Calculated properties

crystal & space group & system & theory & remark & result & measured \\
\hline
Ca4Mg2SbAsBi2 & Cm & - & r2SCAN meta-GGA & - & average volume per atom 29.2 Å^3/atom & - \\
Li₆BiSb & P4/mmm, No. 123 & - & DFT (PBEsol) & - & highest zone-center phonon frequency of the computed cell 384.1 cm⁻¹; mixing enthalpy with respect to Fm-3m Li₃Sb and Fm-3m Li₃Bi 1.474 meV atom⁻¹ & - \\
TaV₂Ir₃Rh₃Zn₃ & Imm2, No. 44 & - & r2SCAN meta-GGA & - & electronic density of states near the Fermi level (within about 0.4 eV) 0.435 states/eV per atom; highest zone-center phonon frequency of the computed cell 246.0 cm⁻¹; mixing enthalpy with respect to I-4m2 TaIrRhZn and I-4m2 VIrRhZn 1.709 meV atom⁻¹ & - \\
Nb₃Ru₄Cu & I4/mmm, No. 139 & (001) in-plane biaxial strain of -1.2% & r2SCAN meta-GGA & - & electronic density of states near the Fermi level (within about 0.2 eV) 0.291 states/eV per atom; E_strained − E_unstrained 5.225 meV atom⁻¹; average in-plane stress (tensile positive) -4.673 GPa & - \\
Co3Ag3O4 & R-3m & - & PBEsol+DMFT & not the ground state & largest long-lived d-shell local moment in the paramagnetic state 2.686 μB; max. d-shell μ_inst 2.751 μB & - \\
Y₂Ir₂Cu & Immm, No. 71 & - & r2SCAN+SOC & - & average volume per atom 19.5 Å^3/atom & - \\
SiP & C2/m, No. 12 & - & RS-DDH & - & calculated lowest direct band-gap energy E_dir 1.702 eV & SiP (Cmc21): band gap = 1.71 eV \\
VRhCoZn & I-4m2, No. 119 & under 20 GPa & HSE06 hybrid DFT & - & average volume per atom 11.4 Å^3/atom & - \\